Cu1 La1 Se4 Si1 (I-4)
functional: r2SCAN+rVV10
shear modulus: 22.4 GPa
Young's modulus: 58.8 GPa

C2 Sc1 W1 (I4₁/amd)
functional: r2SCAN
shear modulus: 203 GPa
Young's modulus: 490 GPa

Hf6CoGa2 (P-62m)
functional: r2SCAN
shear modulus: 67 GPa
Young's modulus: 171 GPa

Ni1 Si2 Tb1 (Cmcm)
functional: PBE
shear modulus: 65.7 GPa
Young's modulus: 167 GPa

Heusler Ni₂VAl
functional: r2SCAN
shear modulus: 64 GPa
Young's modulus: 175 GPa

NiAs-type vanadium monosulfide
functional: PBE
shear modulus: 122.6 GPa
Young's modulus: 295 GPa

DyCrO3 (Pnma)
functional: PBE
shear modulus: 94.1 GPa
Young's modulus: 243 GPa

Cu2 Gd1 Ge2 Lu1 (Pmn2₁)
functional: r2SCAN
shear modulus: 55 GPa
Young's modulus: 138 GPa

Al2 B1 Pd6 (P-62m)
functional: r2SCAN
shear modulus: 56.6 GPa
Young's modulus: 154 GPa

RbCr3O8 (C2/m)
functional: r2SCAN+rVV10
shear modulus: 23 GPa
Young's modulus: 57 GPa

As2 Gd1 Te1 Th2 (P6₃/mmc)
functional: r2SCAN+rVV10
shear modulus: 40 GPa
Young's modulus: 104 GPa

Ge1 Zn1 Zr1 (P4/nmm), spin polarization neglected
functional: r2SCAN
shear modulus: 54 GPa
Young's modulus: 141 GPa

sodium orthoborate (Na₃BO₃) (P6₃/m)
functional: PBE
shear modulus: 24.1 GPa
Young's modulus: 61 GPa

TaVOs (I4mm)
functional: r2SCAN
shear modulus: 120 GPa
Young's modulus: 315 GPa

inverse perovskite Sc₃AlC
functional: PBE
shear modulus: 83 GPa
Young's modulus: 196 GPa

H6 La1 Na1 Sr1 (P3)
functional: r2SCAN
shear modulus: 27.5 GPa
Young's modulus: 66 GPa

La1 Nb1 O6 Ti1 (C2)
functional: r2SCAN
shear modulus: 55 GPa
Young's modulus: 144 GPa

Be1 Ge1 Ti1 (Pnma)
functional: r2SCAN
shear modulus: 104 GPa
Young's modulus: 248 GPa

Ag2 Cd1 Gd2 (P4/mbm)
functional: r2SCAN
shear modulus: 23 GPa
Young's modulus: 62 GPa

A15 trivanadium silicide
functional: PBE
shear modulus: 50 GPa
Young's modulus: 139 GPa
measured: Young's modulus = 213 GPa (ultrasonic)

F3 O3 P1 Ti1 (P-1), spin polarization neglected
functional: r2SCAN+rVV10
shear modulus: 28.3 GPa
Young's modulus: 66.7 GPa

B1 Re2 (P6₃/mmc)
functional: r2SCAN
shear modulus: 200 GPa
Young's modulus: 510 GPa

Ir2 Li1 Ta1 (Fm-3m)
functional: r2SCAN
shear modulus: 116 GPa
Young's modulus: 301 GPa

Ge1 Li2 Zn1 (F-43m)
functional: r2SCAN
shear modulus: 49 GPa
Young's modulus: 114 GPa

Au1 Ge1 Ho1 (P6₃mc)
functional: PBE
shear modulus: 45.8 GPa
Young's modulus: 118 GPa

delta-AuSn (P63/mmc)
functional: r2SCAN+rVV10
shear modulus: 24 GPa
Young's modulus: 67 GPa
measured: Young's modulus = 71 GPa (δ, bulk specimen, resonance)

As2 Ni1 O6 (P-31m)
functional: PBE
shear modulus: 80 GPa
Young's modulus: 203 GPa

SrCa2SbN (P4/mmm)
functional: r2SCAN
shear modulus: 48.6 GPa
Young's modulus: 114 GPa

Hg1 Te4 Tl2 (I-42d), spin polarization neglected
functional: r2SCAN+rVV10
shear modulus: 6 GPa
Young's modulus: 18 GPa

orthorhombic perovskite yttrium cobaltite
functional: PBE
shear modulus: 93 GPa
Young's modulus: 241 GPa

O1 S1 Zr3 (Cmcm)
functional: PBE
shear modulus: 54 GPa
Young's modulus: 144 GPa

Li1 Pb1 Zr1 (P6₃/mmc)
functional: r2SCAN
shear modulus: 57.3 GPa
Young's modulus: 138 GPa